First-principles data

formula	space group	system	method	remark	calculated band gap [eV]	measured
Sn3As4	I-43d, cubic	-	hybrid DFT (HSE06)	-	0.50	-
Co2Pt8ZnCd	I4/mmm, tetragonal	-	rev-vdW-DF2	-	0.00	-
LaScNi2Ga2	C2/m, monoclinic	-	DFT (PBEsol)	-	0.00	-
Mo2Al	I4/mmm	-	WC	-	0.00	-
baddeleyite-type hafnium(IV) oxide	-	+2% biaxial strain in the (010) plane, other dimensions held	hybrid DFT (HSE06)	-	5.71	unstrained HfO2 (monoclinic, P21/c): band gap = 5.7 eV
Ru2Si	Fm-3m, cubic	at 12 GPa	optB88-vdW	-	0.00	-
ordered Sr0.25Ca0.75Ag2	Cm, monoclinic	-	DFT-LDA	-	0.00	-
Rb2LiIrBr6	P-3m1, trigonal	-2.4% biaxial strain in the (11-20) plane	DFT (r2SCAN)	-	1.91	-
Pb2MgSnTe4	P2/m, monoclinic	-	hybrid DFT (HSE06)	-	0.41	-
Ag2Hg2P2Se3S5	P1, triclinic	-	rMS-RPBEl	-	1.51	-
Hg2Zn4SeTe5	P3m1, trigonal	-	hybrid DFT (HSE06)	-	0.67	-
B20 RuGe	-	+2.25% biaxial strain in the (111) plane, other dimensions held	hybrid DFT (HSE06)	-	0.59	unstrained RuGe (B20 cubic, P213): band gap = 0.15 eV (ceramic, electrical resistivity)
Al2TeSe	C2	-	rMS-RPBEl	-	0.00	-
AgHg2GaSe3S	Cm	-	evGW@r²SCAN	-	0.48	-
Ni2As	Fm-3m, cubic	-	PBEsol+DMFT	-	0.00	-
BaIr2Ni	R-3m, rhombohedral	-	r²SCAN+rVV10+SOC	doubtful: so small a gap may close between the k-points	0.06	-